Computed values

Q: What does SCAN give for wurtzite cuprous hydride?
A: The elastic tensor component C33 is 168 GPa, the elastic tensor component C44 is 38.1 GPa and the elastic tensor component C66 is 37.5 GPa.

Q: What does vdW-DF2 give for tetragonal zircon bismuth orthovanadate?
A: The elastic tensor component C33 is 231 GPa, the elastic tensor component C44 is 32.9 GPa and the elastic tensor component C66 is 9.2 GPa.

Task: estimate the revTPSS result for RuB2-type osmium diboride.
Answer: elastic tensor component C33 814 GPa, elastic tensor component C44 220 GPa and elastic tensor component C66 199 GPa

Task: estimate the vdW-DF2 result for trigonal cobalt dibromide in No. 164.
Answer: elastic tensor component C33 24.0 GPa, elastic tensor component C44 4.7 GPa and elastic tensor component C66 15.8 GPa

Q: What does B3LYP give for xenotime holmium(III) phosphate?
A: The elastic tensor component C33 is 376 GPa, the elastic tensor component C44 is 76.7 GPa and the elastic tensor component C66 is 21.4 GPa.

Q: What does BEEF-vdW give for orthorhombic indium orthovanadate in No. 63?
A: The elastic tensor component C33 is 130 GPa, the elastic tensor component C44 is 43.7 GPa and the elastic tensor component C66 is 34.5 GPa.

Task: estimate the rVV10 result for dinickel orthosilicate spinel.
Answer: elastic tensor component C33 325 GPa, elastic tensor component C44 84.2 GPa and elastic tensor component C66 84.2 GPa
Experiment gives Ni2SiO4 (Fd-3m) a C44 of 106 GPa (single crystal, 293 K, Brillouin spectroscopy).

Task: estimate the r2SCAN result for skutterudite iridium triarsenide.
Answer: elastic tensor component C33 285 GPa, elastic tensor component C44 91.9 GPa and elastic tensor component C66 91.9 GPa

Task: estimate the r2SCAN result for L12 ZrRh₃.
Answer: elastic tensor component C33 345 GPa, elastic tensor component C44 151 GPa and elastic tensor component C66 151 GPa

Q: What does SCAN give for MAX-phase Ti₂GeC?
A: The elastic tensor component C33 is 318 GPa, the elastic tensor component C44 is 129 GPa and the elastic tensor component C66 is 114 GPa.

Task: estimate the HSE06+D3 result for cubic rubidium calcium trifluoride in No. 221.
Answer: elastic tensor component C33 123 GPa, elastic tensor component C44 21.1 GPa and elastic tensor component C66 21.1 GPa

Q: What does HSE06+D3 give for tetragonal trinickel phosphide?
A: The elastic tensor component C33 is 348 GPa, the elastic tensor component C44 is 89.1 GPa and the elastic tensor component C66 is 100 GPa.

Task: estimate the r²SCAN+D4 result for MnP-type chromium monoarsenide.
Answer: elastic tensor component C33 154 GPa, elastic tensor component C44 105 GPa and elastic tensor component C66 56.9 GPa

Q: What does vdW-DF2 give for O'3-sodium nickel dioxide?
A: The elastic tensor component C33 is 177 GPa, the elastic tensor component C44 is 59.1 GPa and the elastic tensor component C66 is 72.7 GPa.

Task: estimate the RPBE result for BaMnF4 in Cmc21.
Answer: elastic tensor component C33 65.9 GPa, elastic tensor component C44 10.9 GPa and elastic tensor component C66 16.8 GPa

Q: What does PBEsol give for chalcopyrite CuGaTe2 in I-42d?
A: The elastic tensor component C33 is 79.0 GPa, the elastic tensor component C44 is 35.8 GPa and the elastic tensor component C66 is 36.4 GPa.

Task: estimate the vdW-DF3-opt2 result for Ca4LaO(BO3)3 in Cm.
Answer: elastic tensor component C33 156 GPa, elastic tensor component C44 31.3 GPa and elastic tensor component C66 46.7 GPa

Q: What does revPBE give for Hf2SnC MAX phase in P63/mmc?
A: The elastic tensor component C33 is 229 GPa, the elastic tensor component C44 is 90.4 GPa and the elastic tensor component C66 is 87.6 GPa.

Q: What does revPBE give for cubic EuIG in No. 230?
A: The elastic tensor component C33 is 194 GPa, the elastic tensor component C44 is 55.0 GPa and the elastic tensor component C66 is 55.0 GPa.
In the lab, it shows a C44 of 76.2 GPa (ultrasonic velocities).

Task: estimate the rev-vdW-DF2 result for hexagonal close-packed osmium.
Answer: elastic tensor component C33 846 GPa, elastic tensor component C44 260 GPa and elastic tensor component C66 262 GPa
In experiments on Os (P63/mmc), the C33 is 819.9 GPa (single crystal, 300 K), the C44 is 259.2 GPa (single crystal, 300 K) and the C66 is 268 GPa (single crystal).

Q: What does AM05 give for post-perovskite calcium iridate?
A: The elastic tensor component C33 is 353 GPa, the elastic tensor component C44 is 60.9 GPa and the elastic tensor component C66 is 57.9 GPa.

Q: What does MS2 give for ZnCr2O4 in Fd-3m?
A: The elastic tensor component C33 is 276 GPa, the elastic tensor component C44 is 87.3 GPa and the elastic tensor component C66 is 87.3 GPa.

Task: estimate the BLYP result for cubic thallium manganese trichloride.
Answer: elastic tensor component C33 46.1 GPa, elastic tensor component C44 14.6 GPa and elastic tensor component C66 14.6 GPa

Q: What does rev-vdW-DF2 give for wurtzite cadmium(II) selenide?
A: The elastic tensor component C33 is 76.5 GPa, the elastic tensor component C44 is 11.5 GPa and the elastic tensor component C66 is 12.7 GPa.
Experiment gives CdSe (P63mc) a C33 of 84.3 GPa, a C44 of 13.4 GPa and a C66 of 14.41 GPa (single crystal, 298 K).

Q: What does HSE06+D3 give for hexagonal chromium gallium carbide in No. 194?
A: The elastic tensor component C33 is 258 GPa, the elastic tensor component C44 is 112 GPa and the elastic tensor component C66 is 99.3 GPa.

Task: estimate the HSEsol result for alpha-quartz-type gallium(III) arsenate in No. 152.
Answer: elastic tensor component C33 91.8 GPa, elastic tensor component C44 29.3 GPa and elastic tensor component C66 16.6 GPa
Experimentally, it has a C33 of 103.5 GPa (single crystal, Brillouin spectroscopy), a C44 of 30.7 GPa (single crystal, Brillouin spectroscopy) and a C66 of 19.1 GPa (by Brillouin spectroscopy, on a single crystal).

Task: estimate the PBE+D3 result for skutterudite CeOs₄P₁₂.
Answer: elastic tensor component C33 363 GPa, elastic tensor component C44 122 GPa and elastic tensor component C66 122 GPa

Q: What does HSE06+D3 give for calcium magnesium orthosilicate olivine?
A: The elastic tensor component C33 is 242 GPa, the elastic tensor component C44 is 67.1 GPa and the elastic tensor component C66 is 53.4 GPa.

Task: estimate the B3LYP result for hcp scandium.
Answer: elastic tensor component C33 129 GPa, elastic tensor component C44 36.8 GPa and elastic tensor component C66 31.3 GPa
In experiments on it, the C33 is 107 GPa (295 K, measured values compiled by Hearmon), the C44 is 27.2 GPa (α, close-packed hexagonal, single crystal, 300 K) and the C66 is 26.8 GPa (hcp, single crystal, 298 K).

Task: estimate the revPBE+D3 result for AlB2-type hafnium diboride.
Answer: elastic tensor component C33 469 GPa, elastic tensor component C44 287 GPa and elastic tensor component C66 288 GPa

Task: estimate the optB86b-vdW result for spodumene (LiAlSi₂O₆).
Answer: elastic tensor component C33 267 GPa, elastic tensor component C44 95.9 GPa and elastic tensor component C66 79.2 GPa

Task: estimate the PBE result for CaZn2 in Imma.
Answer: elastic tensor component C33 67.2 GPa, elastic tensor component C44 21.9 GPa and elastic tensor component C66 15.9 GPa